Computed values

GaAl<sub>2</sub>N<sub>3</sub> in Imm2, No. 44, at 3 gigapascals | GLLB-SC | calculated band gap 5.29 eV [experimental value: GaAl2N3 (alloy, P63mc): band gap = 4.87 eV (film, optical transmittance and reflectance)]
SrLa<sub>2</sub>CSn in P4/mmm, No. 123 | PBEsol | volume 27.8 Å³ per atom
CuSnSbTe in R3m, No. 160 | r2SCAN (remark: without LO-TO splitting) | highest zone-center phonon frequency 200 cm⁻¹
MgHg<sub>2</sub>ZnTe<sub>4</sub> in Pmm2, No. 25, fixed CdHg<sub>2</sub>ZnTe<sub>4</sub> cell | r2SCAN0 | calculated smallest direct gap 2.002 eV
HfWZr<sub>2</sub>C<sub>4</sub> in Pmmm, No. 47 | r2SCAN+SOC | formation energy -0.77 eV per atom
CaMgAu<sub>2</sub>Si in I-4m2, No. 119 | PBEsol+D3 | volume 19.8 Å³ per atom
HfTi<sub>2</sub>InC in P4/mmm, No. 123 | PET-OMat-S (machine-learned potential) | bulk modulus 142 GPa
CsPtO<sub>6</sub>I in P312, No. 149 | LDA | volume 17.0 Å³ per atom